DFT results

Experiment gives GaP (F-43m) a bulk modulus of 89 GPa (cubic).
Task: estimate the LDA result for zinc-blende GaP (F-43m).
Answer: bulk modulus B0 90 GPa

Q: What does PBEsol give for ordered GaAs₀.₈Sb₀.₂ (#44)?
A: The bulk modulus B0 is 64 GPa.

Task: estimate the PBE result for Al4Co3Ru (Im-3m).
Answer: bulk modulus B0 186 GPa

Task: estimate the SevenNet-0 (machine-learned potential) result for CdAl₄ (#166).
Answer: bulk modulus B0 62 GPa

Q: What does PET-MAD-S 1.6+D3(BJ) (machine-learned potential) give for In3GaSb4 (P-43m)?
A: The bulk modulus B0 is 45 GPa.

Task: estimate the PET-OMat-S+D3(BJ) (machine-learned potential) result for ordered MoS₀.₅Se₁.₂₅Te₀.₂₅ (#156).
Answer: bulk modulus B0 59 GPa

Q: What does SevenNet-0 (machine-learned potential) give for GaAl3As2Sb2 (Pm)?
A: The bulk modulus B0 is 53 GPa.

Q: What does MACE-MPA-0 (machine-learned potential) give for ordered Hf₀.₅Ti₀.₅Si₀.₅Ge₀.₅ (#6)?
A: The bulk modulus B0 is 142 GPa.

Task: estimate the PET-OMat-S (machine-learned potential) result for ZnCuCo4S8 (F-43m).
Answer: bulk modulus B0 101 GPa

Q: What does MACE-MPA-0 (machine-learned potential) give for Ag₂In₃ (#164)?
A: The bulk modulus B0 is 46 GPa.

Q: What does rigid-ion Morse (force field) give for Sr₂Ca₂Al₆O₁₃ (#42)?
A: The bulk modulus B0 is 87 GPa.

Task: estimate the SevenNet-0 (machine-learned potential) result for Co₂PtPd (#47).
Answer: bulk modulus B0 190 GPa

Task: estimate the PET-OMat-S (machine-learned potential) result for Al₂NP (#156).
Answer: bulk modulus B0 113 GPa

Task: estimate the PBE+D3(BJ) result for ordered BeI₀.₅Br₁.₅ (#8).
Answer: bulk modulus B0 10 GPa

Task: estimate the SevenNet-0 (machine-learned potential) result for ScGaIn₂O₆ (#146).
Answer: bulk modulus B0 123 GPa

Task: estimate the SevenNet-l3i5 (machine-learned potential) result for CdZn3O4 (Amm2).
Answer: bulk modulus B0 108 GPa

Task: estimate the PET-OMat-S+D3(BJ) (machine-learned potential) result for ordered W₀.₅Mo₀.₅O₂ (#187).
Answer: bulk modulus B0 135 GPa

Q: What does LDA give for GaAl2P3 (P3m1)?
A: The bulk modulus B0 is 89 GPa.

Task: estimate the PET-OMat-S (machine-learned potential) result for Os3RuP8 (C2/m).
Answer: bulk modulus B0 201 GPa

Task: estimate the MACE-MPA-0 (machine-learned potential) result for Ir₂PdNiSiGe₃ (#6).
Answer: bulk modulus B0 152 GPa

Experiment gives Ba2ZnTeO6 (12-layer polytype, R-3m) a bulk modulus of 108 GPa (powder, synchrotron X-ray diffraction in a diamond anvil cell with neon).
Q: What does MACE-MPA-0 (machine-learned potential) give for Ba₂ZnTeO₆ (#225)?
A: The bulk modulus B0 is 99 GPa.

Q: What does PBEsol give for Ga2AlPAs2 (I-4m2)?
A: The bulk modulus B0 is 75 GPa.

Task: estimate the PET-MAD-S 1.6 (machine-learned potential) result for ordered Ge₀.₅SiSn₀.₅C (#156).
Answer: bulk modulus B0 124 GPa

Task: estimate the PBE result for HfSc₃N₄ (#221).
Answer: bulk modulus B0 219 GPa